DFT results

When KLiTe [P4/nmm, #129] is calculated with DFT-HSE06, the computed E_gap is 3.26 eV. When ZrIr3 [Pm-3m, #221] (cell parameters taken from TaIr3) is calculated with DFT (LDA), the computed E_gap is 0.00 eV. We ran HSE06@PBE on MgCdSe2 [P3m1] (on the lattice of MgZnSe2) and found that its computed E_gap is 2.57 eV. When Sr4SeS3 [Pm-3m] is calculated with r2SCANh, the computed E_gap is 3.34 eV. When HgCdS2 [P3m1, #156] is calculated with DFT-PBEsol (remark: doubtful: the gap is so narrow that the bands may be crossed or inverted), the computed E_gap is 0.12 eV. We ran DFT-PBEsol on LiAlO2 [I41/amd] and found that its computed E_gap is 5.96 eV. We ran PW91 on Zr2TaHfN4 [P-6m2] (on the lattice of Zr2TaNbN4) and found that its computed E_gap is 0.00 eV. When B3 AlSb (under biaxial strain of +3% in the (001) plane) is calculated with DFT-PBE, the computed E_gap is 0.82 eV. Experiment gives unstrained AlSb (F-43m) a band gap of 1.6 eV (300 K). We ran GW (G0W0@PBE) on KTaO3 [Pm-3m, #221] (under biaxial strain of -1% in the (001) plane) and found that its computed E_gap is 3.43 eV. In the lab, KTaO3 (Pm-3m) shows a band gap of 3.6 eV (n-type). We ran RPBE on Al2PAs [P-4m2, #115] (biaxially strained by +4.5% in the (001) plane, cell otherwise fixed) and found that its computed E_gap is 1.44 eV. When B2 CoAl [Pm-3m, #221] (under biaxial strain of +0.75% in the (111) plane) is calculated with DFT-PBEsol, the computed E_gap is 0.00 eV. Experimentally, unstrained CoAl (Pm-3m) has a band gap of 0 eV (metallic, no gap). When antifluorite Li2S (under 20 GPa) is calculated with HSE06@PBE, the computed E_gap is 4.02 eV. When CdZnTe2 [P-4m2] is calculated with GW (G0W0@LDA), the computed E_gap is 1.54 eV. We ran BLYP on GaCuS2 [P3m1, #156] (cell parameters taken from ScCuS2) and found that its computed E_gap is 0.00 eV. In experiments on unstrained GaCuS2 (I-42d), the band gap is 2.43 eV. We ran DFT-PBEsol on TiC [Fm-3m, #225] (cell parameters taken from ZrC) and found that its computed E_gap is 0.00 eV. We ran GW (G0W0@PBE) on Ba4TeS3 [Pm-3m, #221] and found that its computed E_gap is 2.92 eV. When hexagonal close-packed Os (under biaxial strain of -0.8% in the (0001) plane) is calculated with DFT-r2SCAN, the computed E_gap is 0.00 eV. In the lab, unstrained Os (P63/mmc) shows a band gap of 0 eV (a metal, no gap). We ran GW (G0W0@PBE) on B1 MgO (under biaxial strain of +1% in the (111) plane) and found that its computed E_gap is 6.91 eV. Experiment gives unstrained MgO (rock-salt, Fm-3m) a band gap of 7.8 eV (approximate). When SiSn [P-6m2, #187] (biaxially strained by +2.25% in the (0001) plane, cell otherwise fixed) is calculated with DFT-PBEsol, the computed E_gap is 0.00 eV. When rock-salt CaS [Fm-3m, #225] (+1.2% uniaxial deformation along [001]) is calculated with GW (G0W0@PBE), the computed E_gap is 4.06 eV. When unstrained CaS (Fm-3m) is measured, the band gap is 4.41 eV. When TiTaZrAl5 [P4/mmm, #123] is calculated with DFT-r2SCAN, the computed E_gap is 0.00 eV. When γ-CuBr [F-43m] is calculated with DFT-HSE06, the computed E_gap is 2.21 eV. Experimentally, it has a band gap of 3.1 eV (zincblende, low-temperature data where available). We ran LDA (VWN) on nickeline (NiAs) and found that its computed E_gap is 0.00 eV. Experimentally, NiAs (P63/mmc) has a band gap of 0 eV (niccolite, metallic, no gap). When PbAlGeH [P3m1] (on the lattice of BaAlGeH) is calculated with HSE03, the computed E_gap is 0.00 eV.